Formula & Space group & Case & Theory & Remark & Result & experimental value \\
\hline
rhombohedral GeBi$_{2}$Te$_{4}$ & #166 & external pressure of 8 GPa & DFT (LDA) & - & V/N 27 Å³/atom & GeBi2Te4 (R-3m) at ambient pressure: volume = 29.61 Å³/atom (diffraction) \\
cubic Cs$_{2}$SnBr$_{6}$ & #225 & - & rVV10 & without LO-TO splitting & highest Γ-point phonon frequency 192 cm-1 & highest zone-centre phonon = 222 cm⁻¹ (298 K, nu3 (t1u) mode) \\
rhombohedral AgHF$_{2}$ & #166 & - & r2SCANh & - & computed direct band gap 2.922 eV & - \\
hexagonal WP & #187 & +1.5% biaxial strain parallel to (0001) & WC & - & V/N 15 Å³/atom & unstrained WP (Pnma): volume = 14.39 Å³/atom (diffraction) \\
hexagonal WPCl & #187 & - & PBE+D3(BJ) & - & density of electronic states g(E) within roughly 0.2 eV on either side of the Fermi level 0.638 states/eV per atom & - \\
half-Heusler TiCoAs & #216 & under +1.5% shear between [001] and [110] & DFT (PBEsol) & - & lowest q = 0 optical phonon frequency ν$_{opt}$ (minus sign if imaginary) 255.1 cm-1 & - \\
SnReS3Se & P3m1 & - & vdW-DF & - & computed energy band gap 0.0 eV & - \\
cubic Sn$_{2}$ZrTiO$_{6}$ & #225 & - & DFT (r2SCAN) & - & electron effective mass 0.26 m_0 & - \\